Calculated properties

crystal & space group & case & theory & remark & result & experiment \\
\hline
monoclinic Ga4P2AsSb & Cm & - & PET-OMAD-S (machine-learned potential) & without LO-TO splitting & highest Γ-point phonon frequency 356 cm-1 & - \\
cubic YRh3C & Pm-3m & - & r2SCAN+D3(BJ) & - & lowest q = 0 optical phonon frequency ν_opt (minus sign if imaginary) 106.5 cm-1 & - \\
Ga2AlP3 & P3m1 & on the lattice of Ga2AlAs3 & DFT-PBE & - & reciprocal of the direction-averaged inverse hole effective mass 0.191 m_e & - \\
trigonal GaAlSbBi & P3m1 & (0001) in-plane biaxial strain of +1.5% & WC & - & energy difference ΔE with respect to the unstrained lattice 4.240 meV/atom; mean in-plane stress σ∥ (positive = tensile) 1.515 GPa & - \\
rhombohedral Cs2TiCl3Br3 & R3m & - & DFT-HSE06 & - & theoretical Eg 2.85 eV & - \\
orthorhombic MgCd2HgSe4 & Pmm2 & under uniaxial strain of +1.5% in the [010] direction & HSE06@PBE & - & theoretical Eg 1.22 eV & - \\
Mg4VN4 & P-43m & +1.2% biaxial strain in the (110) plane & DFT-PBEsol & - & calculated density 3.062 g/cm3; average nearest-neighbor distance ⟨dNN⟩ 2.051 angstrom; shortest N–neighbor distance in the first coordination shell 1.992 angstrom; distance from N to its farthest first-shell neighbor 2.158 angstrom; out-of-plane strain normal to (110) -0.807 % & - \\
Sb2Se2Te & R-3m & +2% biaxial strain in the (0001) plane & PBE+D3(BJ) & without LO-TO splitting & highest Γ-point phonon frequency 184 cm-1 & - \\
trigonal PbSi7C8 & P3m1 & +1.5% uniaxial deformation along [0001], cell otherwise fixed & GFN1-xTB (tight binding) & - & theoretical Eg 1.45 eV & - \\
FeNi & Pm-3m & - & DFT-PBE & - & DOS near EF (about ±0.2 eV) 1.576 states/eV per atom; average band velocity magnitude at EF 2.450 10⁵ m/s; spin polarization near EF -81.58 %; largest local magnetic moment (spin contribution) 2.790 Bohr magnetons & Fe0.5Ni0.5 (alloy, Fm-3m): ordered moment 2.54 μB (single crystal, for Fe, 300 K, disordered, neutron scattering) \\
orthorhombic WO3 (tungstic oxide) & Cmcm & -3% uniaxial deformation along [100], cell otherwise fixed & DFT-PBE & - & electron band mass 0.35 m_e & unstrained WO3 (P21/c): electron mass 0.9 m_e (298 K, approximate value) \\
ZrSn2Se6 & - & free-standing 2D crystal & DFT (LDA) & - & cell parameter a 3.739 angstrom; length of lattice vector b 19.61 angstrom; average nearest-neighbor distance ⟨dNN⟩ 2.665 angstrom; vertical distance between the top and bottom atoms 3.197 angstrom & - \\
ScTiH4 & R-3m & - & PET-MAD-S 1.6 (machine-learned potential) & - & volume per atom 8.0 Å3/atom & - \\
CuAl2-type chromium diantimonide & - & magnetic moments reversed on every other (100) plane & revTPSS & - & net spin moment 0.00 μB per atom & CrSb2 (I4/mcm): saturation moment per atom 0.4 μB (saturation moment) \\
beta-iron monoboride & Pnma & (001) in-plane biaxial strain of -0.8% & DFT-PBEsol & - & net spin moment 0.56 μB per atom & unstrained FeB (Pnma): saturation moment per atom 0.549 μB (powder, magnetometry) \\
tetragonal Cu2InGaTe4 & I-4 & - & DFT-PBEsol & - & theoretical Eg 0.23 eV & Cu2InGaTe4 (alloy, I-42d): band gap 1.27 eV (film, optical absorption) \\
monoclinic Ni2Pd2Si3Ge & Pm & - & PET-OMat-S (machine-learned potential) & - & volume per atom 14.0 Å3/atom & - \\
La3Mn5HfO14 & P321 & - & PBE+U & - & largest local magnetic moment (spin contribution) 4.250 Bohr magnetons & - \\
Ga2AlAs3 & P3m1 & - & GLLB-SC & - & reciprocal of the direction-averaged inverse hole effective mass 0.157 m_e & - \\
monoclinic WP2 (tungsten diphosphide) & C2/m & under uniaxial strain of -0.8% in the [010] direction & DFT-PBE & - & DOS near EF (about ±0.2 eV) 0.267 states/eV per atom & - \\
Sc3SnC & Pm-3m & - & PET-OMat-S (machine-learned potential) & - & arithmetic mean of the Voigt and Reuss shear moduli 79.54 GPa; VRH-averaged elastic modulus E 189.3 GPa; stiffness matrix element C11 220.0 GPa; stiffness matrix element C12 42.64 GPa; stiffness matrix element C44 73.96 GPa; Poisson's ratio (Voigt–Reuss–Hill average) 0.190 & - \\
In2Al5As7 & I-4m2 & +3% biaxial strain in the (110) plane & RPBE & - & theoretical minimum vertical band gap 1.023 eV & - \\
hexagonal Na2ZnMnO4 & P-6m2 & - & PW91 & doubtful & spin polarization near EF 94.89 %; largest local magnetic moment (spin contribution) 2.816 Bohr magnetons & - \\
orthorhombic Ni4GeSi3 & Cmc2_1 & lattice parameters set to Pt4GeSi3 values & DFT-PBEsol & - & average nearest-neighbor distance ⟨dNN⟩ 2.397 angstrom; average nearest-neighbor distance at the 10-coordinate Ni site 2.688 angstrom & - \\